Computed values

| compound | symmetry | system | measured | method | remark | result |
|---|---|---|---|---|---|---|
| monoclinic strontium tellurate | P2/c | - | - | HSE06 | - | theoretical direct band gap 3.900 eV; harmonic mean of the directional hole effective masses 2.485 m₀ |
| trigonal Hg2Zn2SeTe3(11-20) surface | P3m1 | 4.4 Å thick | - | HSE06 | - | theoretical direct band gap 2.706 eV |
| orthorhombic BaMgS2(001) surface | Pnma | 20.7 Å thick | - | TASK | - | theoretical direct band gap 3.702 eV |
| orthorhombic Sr2CdSb2(100) surface | Cmc2_1 | 4.7 Å thick | - | HSE06 | - | theoretical direct band gap 0.996 eV |
| monoclinic In2GaP2Sb | Cm | - | - | HSE12s | - | theoretical direct band gap 0.655 eV |
| monoclinic BaZrWN4(100) surface | P2_1/m | 10.9 Å thick | - | HSE06 | - | theoretical direct band gap 2.407 eV |
| trigonal CaMg2AsSb(11-20) surface | P3m1 | 13.5 Å thick | - | HSE06 | - | theoretical direct band gap 1.683 eV |
| tetragonal KLi2SbSe4(100) surface | I-42m | 3.5 Å thick | - | HSE06 | - | theoretical direct band gap 2.856 eV |
| Hf2S3Se | P21/m | - | - | HSE06+D3 | - | theoretical direct band gap 1.611 eV |
| monoclinic RbNaZnS2(001) surface | C2/c | 10.6 Å thick | - | LDA | - | theoretical direct band gap 1.896 eV |
| tetragonal Hf2TiO6(001) surface | P4_2/mnm | 9.4 Å thick | - | r2SCAN | - | theoretical direct band gap 3.422 eV |
| K2Pt | Fm-3m | (111) surface, 8.6 Å film | - | HISS | - | theoretical direct band gap 2.401 eV |
| Cs3K2AuAs2 | - | thin (11-20)-oriented layer, about 9 Å thick, orientation given in the ordered crystal's axes, with copper in place of the outermost gold | - | rev-vdW-DF2 | doubtful: the gap is so narrow that the bands may be crossed or inverted | theoretical direct band gap 0.120 eV |
| trigonal Li2CeN2 | P-3m1 | - | - | HSE06 | - | theoretical direct band gap 2.854 eV |
| Ga2NP | - | thin (110)-oriented layer, about 9 Å thick, orientation given in the ordered crystal's axes, with arsenic in place of the outermost phosphorus | - | sX-LDA | - | theoretical direct band gap 2.036 eV |
| rhombohedral MgS2(11-20) surface | R-3m | 5.9 Å thick | - | HSE06@PBE | - | theoretical direct band gap 2.392 eV |
| K4BeP2 | R-3m | (11-20) surface, 5.5 Å film | - | PBEsol | - | theoretical direct band gap 0.616 eV |
| hexagonal scandium monoantimonide(11-20) surface | P6_3/mmc | 8.2 Å thick | - | HSE06 | - | theoretical direct band gap 0.728 eV |
| trigonal InGaAlAs3(11-20) surface | P3m1 | 4.1 Å thick | - | HSE06 | - | theoretical direct band gap 2.568 eV |
| orthorhombic LaBrI2 | Cmcm | - | - | r²SCAN+D3(BJ) | - | theoretical direct band gap 2.800 eV |
| Mo2SSe2Te | Cm | - | - | MGGAC | - | theoretical direct band gap 1.420 eV |
| monoclinic WMoS2Te2 | Pm | two-dimensional crystal, 1 monolayer | - | HSE06 | - | theoretical direct band gap 1.795 eV |
| tetragonal Hg2SnSiAs4(100) surface | I-4 | 9.0 Å thick | - | PBEsol | - | theoretical direct band gap 0.598 eV |
| monoclinic RuBiSb | P2_1/c | - | - | N12-SX | doubtful | theoretical direct band gap 0.669 eV |
| alpha-ruthenium tetraphosphide(010) surface | - | 7.0 Å thick | bulk RuP4 (r, CdP4 type, P21/c): band gap 0.38 eV (powder, 300 to 500 K, thermal gap, twice the resistivity activation energy, resistivity vs temperature) | PBEsol | doubtful: the gap is so narrow that the bands may be crossed or inverted | theoretical direct band gap 0.135 eV |
| monoclinic MgPbSe2(100) surface | C2/m | 10.1 Å thick | - | PBEsol | - | theoretical direct band gap 0.605 eV |
| TiFe2Si | Fm-3m | - | TiFe2Si (full Heusler L2_1, Fm-3m): band gap 0.4 eV (film, 300 K, optical absorption) | PBEsol | - | theoretical direct band gap 0.410 eV |
| perovskite SrHfS3 | Pnma | (100) surface, 10.6 Å film | - | HSE06 | - | theoretical direct band gap 2.534 eV |
| Sr2SiF8 | C2/m | (001) surface, 4.4 Å film | - | HSE06 | - | theoretical direct band gap 8.272 eV |
| orthorhombic GaAlNP(110) surface | Pmc2_1 | 15.2 Å thick | - | HSE06 | - | theoretical direct band gap 1.837 eV |
| tetragonal Na2CdGeO4(100) surface | I-4 | 5.1 Å thick | - | HSE06 | - | theoretical direct band gap 3.301 eV |
| rhombohedral lithium niobite | R3m | - | - | HSE06 | - | theoretical direct band gap 2.485 eV |